First-principles data

crystal, space group, system, experiment, theory, remark, result
InAlP2, P-4m2, +1.6% uniaxial strain along [110], -, PBEsol, -, longitudinal sound velocity vl (polycrystalline) 5.819 km s⁻¹; transverse wave speed cT in a polycrystalline solid 3.202 km s⁻¹; elastic Debye temperature θD 374.4 K
tetragonal lanthanum aluminum germanide, "I4_1md, tetragonal", biaxially strained by +3.6% in the (001) plane, "unstrained LaAlGe (body-centred tetragonal, LaPtSi type, I41md): resistivity 68 μΩ cm (single crystal, 300 K)", PBEsol, doubtful, "ρph(300 K) in the ab plane 43.94 uOhm cm; ρc (phonon-limited, 300 K) 76.65 uOhm cm; electron-phonon mass enhancement parameter λ 0.154; electron mean free path λ (300 K) 12.49 nm"
half-Heusler AlLiSi, -, under an applied pressure of 5 GPa, -, HSE06, -, calculated Eg^dir 2.345 eV
trigonal PbAs2O6, "P-31m, trigonal", -, -, LDA, -, calculated energy gap 2.13 eV
2H delafossite silver aluminate, -, -, "AgAlO2 (orthorhombic β, Pna21): band gap 2.95 eV", LDA, -, calculated energy gap 1.54 eV
fcc platinum, -, under an applied pressure of 3 GPa, Pt (Fm-3m) at ambient pressure: volume 15.09 Å³/atom (diffraction), PBEsol, -, mean atomic volume 14.9 A^3/atom
B2 CuY, -, -, -, r2SCAN, -, mean atomic volume 20.8 A^3/atom
Ag, Fm-3m, -, "C44 46.1 GPa, plasma energy 9.2 eV (optical constants), Poisson's ratio 0.37 (fcc, 298 K), longitudinal speed of sound 3.8 km/s, transverse speed of sound 1.61 km/s (polycrystal, 295 K)", PBE, -, elastic tensor component C44 41.99 GPa; intraband plasma frequency ωp (isotropic average) 8.975 eV; direction-averaged ρλ 8.682 10⁻¹⁶ Ω m²; Poisson's ratio from the Hill-averaged bulk and shear moduli 0.362; longitudinal sound velocity vl (polycrystalline) 3.583 km s⁻¹; transverse wave speed cT in a polycrystalline solid 1.664 km s⁻¹
rhombohedral ordered Ga0.5Al0.5N, "R-3m, rhombohedral", -, -, PBEsol, -, mean atomic volume 8.9 A^3/atom
rock-salt NaBr, Fm-3m, -, "Poisson's ratio 0.26 (cubic, 293 K, polycrystal average from single-crystal data), longitudinal speed of sound 3.33 km/s (rock salt, 300 K, Hill average of single-crystal elastic constants, ultrasonic pulse), transverse speed of sound 1.885 km/s (298 K), Debye temperature 224 K (calorimetric, from low-temperature T^3 dependence)", PBE, -, frequency of the highest optical mode at Γ in the computed cell 136.6 cm⁻¹; Poisson's ratio from the Hill-averaged bulk and shear moduli 0.258; longitudinal sound velocity vl (polycrystalline) 3.332 km s⁻¹; transverse wave speed cT in a polycrystalline solid 1.904 km s⁻¹; elastic Debye temperature θD 208.6 K
zincblende aluminum phosphide, -, biaxially strained by +1% in the (001) plane, unstrained AlP (F-43m): smallest direct gap 3.62 eV, GW (G0W0 from PBE), -, calculated Eg^dir 4.037 eV
CuAl2-type In2Ag, -, "(001) in-plane biaxial strain of +1%, no out-of-plane cell relaxation", -, PBEsol, -, bulk resistivity at room temperature 11.1 uOhm cm